YbCuSi (P63/mmc): calculated and measured properties

Volume: lab: 17.60 Å³/atom (diffraction) | calculated: DFT (r2SCAN) 18.69 Å³/atom